Simulation summary

- CrSi [P2₁/c]: DFT (r2SCAN) density 5.682 g/cm³, mean distance to the nearest neighbour 2.364 Å, lattice constant a 4.471 Å, lattice constant b 4.439 Å, lattice constant c 5.304 Å, β of the conventional cell 117.2 ° [lab value: CrSi (B20, P213): density 5.38 g/cm³]
- CoIrSb₂O₈ [P1̄]: DFT (LDA) theoretical band gap 0.00 eV
- ReRh₅Ni₂ [I4/mmm]: DFT (r2SCAN) magnetic moment 0.22 μB/atom
- Cu₂Al₃ [P3̄m1], biaxial ε∥ = -0.8%, (101̄0) plane: EAM (force field) volume 16.0 Å³/atom
- SiSb2Te4 [R3m], R3m order with 30% unlike pairs: DFT (LDA) (remark: doubtful: it includes the strain energy of another functional's geometry) formation energy -0.04 eV/atom
- ordered Cd₀.₅Zn₀.₅Te [Pna2₁], -3.6% [001] uniaxial strain: DFT (PBEsol) theoretical smallest direct gap 0.992 eV
- Ti₄Au₃ [I4/mmm]: MACE-MPA-0 (machine-learned potential) formation energy -0.39 eV/atom
- MgSc₂Rh [P4/mmm], constrained to the MgSc₂Co lattice: DFT (r2SCAN) bulk modulus 64 GPa
- Al₆PAs₂Sb₃ [Cm]: DFT (LDA) (remark: doubtful: it includes the strain energy of another functional's geometry) formation energy -0.32 eV/atom
- ordered Ge₀.₅Sn₀.₅Hf₂C₂ [I4̄]: WC theoretical smallest direct gap 0.486 eV
- MgAl₂GeN₄ [I4̄2m]: PET-MAD-S 1.6 (machine-learned potential) bulk modulus 183 GPa
- Zr₃Pd₅ [P4/mmm]: DFT (r2SCAN) density of states within about 0.2 eV of the Fermi level 0.500 states/eV per atom
- UCo₄Sn [F4̄3m]: DFT (PBEsol) volume 13.4 Å³/atom
- Pd5SnAs2 [Immm], on the lattice of Ni5SnAs2: HSE12s density of states within about 0.2 eV of the Fermi level 0.310 states/eV per atom
- NiRu₆Al [P4/mmm], constrained to the NiCu₆Al lattice: DFT (r2SCAN) bulk modulus 509 GPa
- Ni₃PdSn₃ [Cm]: hybrid DFT (HSE06) density of states within about 0.2 eV of the Fermi level 0.415 states/eV per atom
- LaCa6 [R-3]: DFT (PBEsol) density of states within about 0.2 eV of the Fermi level 1.563 states/eV per atom
- trigonal BaSi₂, -2% [11̄00] uniaxial strain: DFT (LDA) volume 23.9 Å³/atom [lab value: unstrained BaSi2 (P-3m1): volume 25.20 Å³/atom (diffraction)]
- Ga₂AlSb₂As [C222₁]: PET-MAD-S 1.6 (machine-learned potential) lowest optical phonon at the zone centre (negative if imaginary) 64.07 cm⁻¹
- orpiment (As₂S₃), biaxial ε∥ = +2%, (010) plane: r2SCAN+D3(BJ) hole mass (harmonic mean over directions) 1.200 m_e, energy relative to the unstrained cell 4.508 meV/atom, mean in-plane stress, positive in tension 1.559 GPa
- Cd6ZnS2Se5 [R3m], -1.2% biaxial strain in the (0001) plane: hybrid DFT (HSE06) theoretical smallest direct gap 1.589 eV
- Ti₄AuAsP₂ [P6̄m2]: MACE-MPA-0 (machine-learned potential) volume 16.8 Å³/atom
- Ni₂AgCu₅ [Pmm2], -1% [100] uniaxial strain: PET-OMat-S (machine-learned potential) energy relative to the unstrained cell 0.468 meV/atom, uniaxial stress, positive in tension -1.218 GPa
- ordered LiSn₀.₅Ge₀.₅S₂ [Cm]: DFT (PBEsol) formation energy -0.80 eV/atom
- Fe2PtAgNi4 [P4/mmm]: MACE-MPA-0 (machine-learned potential) shear modulus (Hill average) 82.68 GPa, Young's modulus (Hill average) 216.0 GPa, elastic constant C11 249.5 GPa, elastic constant C12 136.2 GPa, elastic constant C13 158.8 GPa, elastic constant C33 270.1 GPa
- anti-NiAs-type NbN, pressure: 1.5 GPa, input prototype: NiAs: DFT (r2SCAN) volume 10.8 Å³/atom [lab value: NbN (P63/mmc) at ambient pressure: volume 10.55 Å³/atom (diffraction)]
- NaSnSb [P6₃mc]: hybrid DFT (HSE06) (remark: doubtful: it includes the strain energy of another functional's geometry) formation energy -0.27 eV/atom
- Os₂Fe₄GaSn [Amm2], biaxial ε∥ = +2.4%, (010) plane: rVV10 magnetic moment 1.20 μB/atom
- BeHg₂Se₂Te [P3m1]: hybrid DFT (HSE06) formation energy -0.38 eV/atom
- Ir₇Ni [Fm3̄m]: SevenNet-0 (machine-learned potential) volume 14.3 Å³/atom
- Sr₂HfNbSe₆ [P4/mmm]: DFT (r2SCAN) reflectance at 589 nm 46.28 %, refractive index at 589 nm 2.801, extinction coefficient at 589 nm 2.531, refractive index at 193 nm 1.590, extinction coefficient at 193 nm 1.470
- Nb₂MoRu [Fm3̄m]: DFT (LDA) bulk modulus 259 GPa